Formula & Symmetry & expt. & Method & Result \\
\hline
Lu2CCl2 & R-3m & - & r²SCAN+rVV10 & volume 20 Å³/atom \\
intermetallic Y2HgZn3 & No. 191 & - & r²SCAN+rVV10 & spin polarisation of the current, negative for the minority spin 0.0 %; root-mean-square Fermi velocity 5.87 10⁵ m/s; lowest plasma frequency of any direction 3.80 eV; resistivity times mean free path 13.6 10⁻¹⁶ Ω m²; resistivity times mean free path, along the best axis 8.3 10⁻¹⁶ Ω m²; resistivity times mean free path, along the worst axis 20.2 10⁻¹⁶ Ω m² \\
rubidium hexachlorostannate(IV) & No. 225 & optical gap 4.42 eV (powder, diffuse reflectance) & HSE06 & calculated band gap 3.8 eV \\
LiSr3SbO6 & No. 167 & - & r²SCAN & electronic permittivity 3.41; lowest optical vibration at Γ 101 cm⁻¹; highest vibration at Γ, with the longitudinal shift 678 cm⁻¹ \\